{"formula": "intermetallic YNiIn2(001)", "sg": "Cmcm, no. 63", "case": "thickness t = 10.9 Å", "xc": "LDA", "remark": "doubtful: it includes the strain energy of another functional's geometry", "γ_surf [J m-2]": 1.59}
{"formula": "gold indium antimonide (Au3InSb2)", "sg": "I4/mmm, no. 139", "case": "(110) surface plane, thickness t = 11.2 Å", "xc": "r2SCAN", "density of states N(E) averaged over approximately E_F ± 0.2 eV [states/eV per atom]": 0.443}
{"formula": "intermetallic ScTi4In5(101)", "sg": "P4/mmm, no. 123", "case": "thickness t = 11.9 Å", "xc": "r2SCAN", "remark": "doubtful", "vacuum work function [eV]": 3.81}
{"formula": "barium tin oxide (BaSnO2)", "sg": "Pmmn, no. 59", "xc": "MACE-MPA-0 (machine-learned potential)", "formation enthalpy [eV/atom]": -2.06}
{"formula": "hafnium zirconium vanadium antimonide (Hf4Zr2VSb2)", "sg": "Amm2, no. 38", "xc": "HSE06", "computed bandgap [eV]": 0.00}
{"formula": "Cu2GeSSe2(100)", "sg": "Cmc21, no. 36", "case": "thickness t = 5.8 Å", "xc": "r2SCAN", "γ_surf [J m-2]": 0.24}
{"formula": "gallium aluminum phosphide (GaAl2P3)", "sg": "Cmc21, no. 36", "xc": "SCAN", "remark": "doubtful: it includes the strain energy of another functional's geometry", "formation enthalpy [eV/atom]": -0.65}
{"formula": "Rb2TeBr4I2(101)", "sg": "I4/m, no. 87", "case": "thickness t = 19.1 Å", "xc": "BEEF-vdW", "remark": "doubtful: it includes the strain energy of another functional's geometry", "γ_surf [J m-2]": 0.11}
{"formula": "lanthanum platinum germanide (La3Pt3Ge)", "sg": "P-1, no. 2", "case": "(010) surface plane, thickness t = 10.9 Å", "xc": "r²SCAN+SOC", "remark": "doubtful: it includes the strain energy of another functional's geometry", "γ_surf [J m-2]": 0.79}
{"formula": "hafnium cobalt arsenide (HfCoAs)", "sg": "Pnma, no. 62", "xc": "r2SCAN", "computed bandgap [eV]": 0.00}
{"formula": "In3GeO6", "sg": "Cmc21, no. 36", "case": "neutral O vacancy (site 1 of 4), 40-atom supercell, referenced to the pure elements", "xc": "HSE06", "remark": "doubtful: it includes the strain energy of another functional's geometry", "E_form [eV]": 2.56}
{"formula": "RuNi2Cu", "sg": "R3m", "case": "(11-20) surface, 6.4 Å film", "xc": "PBEsol", "remark": "doubtful", "net spin moment [μB per atom]": 0.28}
{"formula": "Nb3Mo4", "sg": "R-3", "case": "W substituting for Nb, 1 in 12", "xc": "rMS-RPBEl", "density of states N(E) averaged over approximately E_F ± 0.4 eV [states/eV per atom]": 0.581}
{"formula": "Ca3Ag3As2Sb", "sg": "P-62m", "xc": "vdW-DF2", "remark": "doubtful: it includes the strain energy of another functional's geometry", "formation enthalpy [eV/atom]": -0.70}
{"formula": "magnesium telluride (MgTe)", "sg": "Cmc21, no. 36", "experiment": "MgTe (F-43m): band gap = 3.5 eV (quoted in the Experimental column of Table 1)", "xc": "evGW@r²SCAN", "computed bandgap [eV]": 4.28}
{"formula": "CaFeO2Cl", "sg": "C2/m, no. 12", "xc": "EV93", "remark": "not the ground state", "highest spin magnetic moment among all atomic sites [μ_B]": 4.017}
{"formula": "Au2Zn3", "sg": "P-3m1", "case": "(11-20) surface, 8.6 Å film", "xc": "GAM", "vacuum work function [eV]": 4.33}
{"formula": "Cd4ZnS4Te", "sg": "R3m, no. 160", "xc": "r2SCAN", "formation enthalpy [eV/atom]": -0.74}
{"formula": "In2S2Se", "sg": "R-3m, no. 166", "xc": "HSE06+D3", "electron band mass [m_0]": 0.26}
{"formula": "Ca3Zn2Ge4", "sg": "C2/m", "case": "(110) surface, 11.7 Å film", "xc": "HSE06", "remark": "doubtful: it includes the strain energy of another functional's geometry", "γ_surf [J m-2]": 0.75}
{"formula": "roquesite (CuInS2)", "case": "In-site As, sublattice concentration 1/8", "xc": "r2SCAN", "substitution energy E_sub [eV]": 2.54}
{"formula": "MgCuAs", "sg": "P3m1", "xc": "r²SCAN+D3(BJ)-ATM", "formation enthalpy [eV/atom]": -0.40}
{"formula": "palladium copper oxide (Pd3CuO6)", "sg": "R3, no. 146", "case": "neutral Cu vacancy, supercell of 40 atoms", "xc": "LDA", "density of states N(E) averaged over approximately E_F ± 0.4 eV [states/eV per atom]": 0.488}
{"formula": "AgCuSb", "sg": "I4/mmm", "case": "(100) surface, 4.2 Å film", "xc": "r2SCAN", "nearest-neighbor distance averaged over all atoms [Å]": 2.582, "z_max − z_min of the slab's atomic positions [Å]": 3.537, "min. internuclear distance [Å]": 2.521}